Task: estimate the PBE+D3(BJ) result for ordered In0.125Ga0.875Se (P3m1, No. 156) ((0001) in-plane biaxial strain of -4.5%).
Answer: cell volume per atom 23.5 Å^3/atom

Q: What does PBEsol give for ordered Ba0.5Sr0.5Ga5 (P6/mmm, No. 191)?
A: The cell volume per atom is 20.9 Å^3/atom.

Q: What does GFN1-xTB (tight binding) give for InB5N5P (Amm2, No. 38) (remark: doubtful: it relaxed to a cell whose proportions differ from the given one's by over 8%)?
A: The cell volume per atom is 10.4 Å^3/atom.

Q: What does PET-OMat-S (machine-learned potential) give for SnSi6C (Cm, No. 8)?
A: The cell volume per atom is 18.8 Å^3/atom.

Q: What does r2SCAN give for ordered W0.125Mo0.875N (Cm, No. 8) ((010) in-plane biaxial strain of -3%)?
A: The cell volume per atom is 9.8 Å^3/atom.

Task: estimate the PBEsol result for Pb2TiSnO6 (Amm2).
Answer: cell volume per atom 13.1 Å^3/atom

Q: What does MACE-MPA-0 (machine-learned potential) give for GaAlO3 (R3m, No. 160) ((0001) in-plane biaxial strain of +1%)?
A: The cell volume per atom is 10.1 Å^3/atom.

Q: What does PET-OMAD-S (machine-learned potential) give for ordered MgS0.25Se0.5Te0.25 (Cm, No. 8)?
A: The cell volume per atom is 26.8 Å^3/atom.

Task: estimate the PBE+D3 result for ordered In0.125Ga0.875Se0.5S0.5 (Cm, No. 8) (+1% [010] uniaxial strain).
Answer: cell volume per atom 24.6 Å^3/atom

Task: estimate the LDA result for α-ThSi2.
Answer: cell volume per atom 19.8 Å^3/atom
Experiment gives it a volume of 20.35 Å³/atom (diffraction).

Task: estimate the vdW-DF-cx result for BaO (P4/nmm).
Answer: cell volume per atom 19.8 Å^3/atom

Task: estimate the PBE result for Mn2FeCuSb2 (R3m).
Answer: cell volume per atom 17.6 Å^3/atom

Q: What does MACE-MPA-0 (machine-learned potential) give for SrHfO3 (Cmcm, No. 63)?
A: The cell volume per atom is 13.9 Å^3/atom.

Q: What does PET-MAD-S 1.6 (machine-learned potential) give for ordered Si0.5Ge0.5 (I-4m2, No. 119)?
A: The cell volume per atom is 21.4 Å^3/atom.

Task: estimate the LDA result for ordered In0.25Ga0.75Se0.5S0.5 (P3m1, No. 156).
Answer: cell volume per atom 23.3 Å^3/atom

Q: What does LDA give for TaSF2 (P4/mmm, No. 123) ((001) in-plane biaxial strain of -1%)?
A: The cell volume per atom is 18.3 Å^3/atom.

Task: estimate the PBEsol result for Sc3LuN (Pm-3m, No. 221).
Answer: cell volume per atom 18.9 Å^3/atom

Q: What does LDA give for CdZnSeTe (R3m)?
A: The cell volume per atom is 27.4 Å^3/atom.

Task: estimate the PET-MAD-S 1.6+D3(BJ) (machine-learned potential) result for CdBr2 (P63mc).
Answer: cell volume per atom 28.7 Å^3/atom

Task: estimate the r2SCAN result for ordered Ga0.5Al0.5As (P3m1, No. 156).
Answer: cell volume per atom 22.8 Å^3/atom

Task: estimate the MACE-MPA-0 (machine-learned potential) result for LaRu3Si2 (P6/mmm).
Answer: cell volume per atom 17.0 Å^3/atom
In experiments on LaRu3Si2 (P63/m), the volume is 16.55 Å³/atom (diffraction).

Task: estimate the PBEsol result for ordered WVGe1.5Si2.5 (Pm, No. 6).
Answer: cell volume per atom 13.5 Å^3/atom

Q: What does LDA give for Ge2SiC (R3m, No. 160)?
A: The cell volume per atom is 18.2 Å^3/atom.

Q: What does PBE give for ordered In0.6Al0.4As (Cm, No. 8) ((100) in-plane biaxial strain of +1.5%)?
A: The cell volume per atom is 27.5 Å^3/atom.